1. RbH3Se2O6 (P212121, orthorhombic): AM05 V/N 14.8 Å3/atom; vs measured: volume = 13.84 Å³/atom (diffraction)
2. cubic BaF2 (Fm-3m): optB86b-vdW formation energy -4.05 eV per atom; vs measured: formation enthalpy = -4.16 eV/atom (298 K)
3. MoBi2O6 (P21/c, monoclinic): B3LYP (remark: it relaxed far from the starting structure) V/N 16.3 Å3/atom; vs measured: MoBi2O6 (Pca21): volume = 13.62 Å³/atom (diffraction)
4. magnesium oxide, r2SCAN-optimized structure: r2SCAN with independent particles and HSE06's gap, at long wavelengths index of refraction (n) 1.68, optical anisotropy Δn 0.000; vs measured: refractive index = 1.7227 (polycrystal, at 1000 nm, 293 K)
5. K2EuSiSe5 (P21/c): RPBE V/N 32.1 Å3/atom; vs measured: volume = 28.44 Å³/atom (171 K, diffraction)
6. LaOBr (P4/nmm): RPBE (remark: it relaxed far from the starting structure) V/N 29.3 Å3/atom; vs measured: volume = 21.07 Å³/atom (diffraction)
7. Cs2W3O12Te (P63, hexagonal), r2SCAN+rVV10 optimized structure: r2SCAN (remark: of the electrons alone, at long wavelengths) index of refraction (n) 2.05, optical anisotropy Δn 0.149
8. δ-SnAu: PBE unit cell dimension a 4.411 angstrom, unit-cell parameter c 5.671 angstrom; vs measured: a = 4.323, c = 5.523 Å (NiAs (B8) type, powder, X-ray diffraction)
9. Co3O4 (Fd-3m): vdW-DF3-opt2 bulk modulus K 218 GPa; vs measured: bulk modulus = 190 GPa
10. delafossite CuInO2 (R-3m): r2SCAN+rVV10 binding energy per atom relative to free atoms 4.48 eV per atom
11. dolomite calcium magnesium carbonate: B3LYP bulk modulus K 92 GPa; vs measured: bulk modulus = 95 GPa (dolomite)
12. Na3AlF6 (P21/c): vdW-DF3-opt2 theoretical VBM–CBM gap 6.85 eV